Simulation summary

HgZn2S2Se (space group Imm2)
functional: DFT-PBEsol
remark: doubtful
hole effective mass mh* harmonically averaged over directions: 0.211 mₑ

K2S (space group Fm-3m), (111) surface, 8.5 Å film
functional: MACE-MPA-0 (machine-learned potential)
γ_surf: 0.2 J/m²

C4Si3Sn (space group P3m1, no. 156)
functional: PET-MAD-S 1.6 (machine-learned potential)
formation enthalpy: 0.1 eV atom⁻¹

CaZnC2O6 (space group R-3)
functional: DFT-PBE
formation enthalpy: -2.0 eV atom⁻¹

C, substitutional Si in a sheet, 5.56% Si-doped
functional: DFT-PBE
remark: doubtful
conduction band minimum below the vacuum level: 4.0 eV

Ni-Fe compound NiFe, (101) slab, thickness ≈ 10 Å, indexed as {111} in the underlying cubic cell, Al substituted for the outermost Fe
functional: DFT-PBE
vacuum work function: 4.7 eV

C2GeSi3 (space group Pmm2, no. 25), neutral antisite Si on the Ge sublattice, relative to the pure elements, supercell of 24 atoms
functional: DFT-PBE
defect formation energy: -0.2 eV

S3Se3Sn2Ti (space group R3, no. 146), two-dimensional crystal, layer number N = 1
functional: r2SCAN+rVV10
calculated bandgap: 0.3 eV

GeSiW (space group Cmcm, no. 63)
functional: PET-MAD-S 1.6 (machine-learned potential)
remark: without LO-TO splitting
highest-frequency Γ mode without LO–TO splitting: 373 1/cm

HgP4 (mercury phosphide) (space group P21/c, no. 14), (010) face, 15.6 Å thick
functional: DFT-r2SCAN
mean nearest-neighbor separation: 2.256 Å
extent of the slab's atomic coordinates along the surface normal: 14.71 Å
separation of the closest pair of atoms: 2.144 Å

AlGa2P3 (aluminum gallium phosphide) (space group Cmc21, no. 36)
functional: DFT-PBE
maximum zone-centre vibrational frequency of the computational cell: 422.5 1/cm
ΔE_mix vs. P63mc GaP and P63mc AlP: 2.617 meV per atom

Ta-Ru compound TaRu3 (space group Pm-3m, no. 221)
functional: DFT-r2SCAN
a: 3.877 Å

wurtzite CdTe (space group P63mc, no. 186), (10-10) face, 4.0 Å thick
functional: PBE0@PBE
calculated min. direct gap: 3.090 eV
experiment: CdTe (wurtzite, P63mc): band gap = 1.53 eV (nanostructure, micro-photoluminescence)

CN4Nb3Ta2 (space group I4/mmm, no. 139)
functional: DFT-r2SCAN
remark: doubtful: it includes the strain energy of another functional's geometry
formation enthalpy: -1.0 eV atom⁻¹

Ge5S4Se4Sn3 (space group Pm, no. 6), two-dimensional crystal, layer number N = 1
functional: rev-vdW-DF2
me*: 0.22 mₑ

NbWSSe3 (space group P3m1), neutral Se vacancy (site 2 of 3), 24-atom cell, from the pure elements
functional: optB88-vdW
remark: doubtful: it includes the strain energy of another functional's geometry
defect formation energy: 3.2 eV

Al2As4Ga2InP (space group Cm, no. 8)
functional: GFN1-xTB (tight binding)
Hill-averaged shear modulus GH: 27.20 GPa
Young's modulus (Voigt–Reuss–Hill average): 71.16 GPa
maximum zone-centre vibrational frequency of the computational cell: 415.6 1/cm

h-Al2Ti, Mo dopant on a Ti site, substitution level 1/12
functional: DFT-PBEsol
DOS near EF (about ±0.4 eV): 0.500 states/eV per atom

Mg2SnSiN4 (space group I-4)
functional: TPSS
hole effective mass mh* harmonically averaged over directions: 1.066 mₑ

MoTe2, sheet
functional: DFT-PBE
valence band maximum below the vacuum level: 4.9 eV

YGa2N3 (yttrium gallium nitride) (space group P3m1, no. 156), neutral N self-interstitial, relative to the pure elements, supercell of 24 atoms
functional: DFT-PBEsol
remark: doubtful: it includes the strain energy of another functional's geometry
defect formation energy: 2.3 eV

C3Ge8Si3Sn6 (space group Pm, no. 6)
functional: DFT (LDA)
ΔE_mix vs. R3m Sn3Ge4Si3 and R3m Sn3Ge4C3: 43.25 meV per atom

Y3Lu2AlO9 (yttrium lutetium aluminum oxide) (space group P31m, no. 157)
functional: DFT-PBEsol
remark: doubtful: the cell and its end members may not have kept one structure
ΔE_mix vs. P3m1 YLuO3 and P3m1 YAlO3: -59.41 meV per atom

SnSi3 (tin silicide) (space group P3m1, no. 156), neutral vacant Sn site, supercell of 36 atoms
functional: DFT-HSE06
remark: doubtful
cell spin magnetic moment: 0.000 μ_B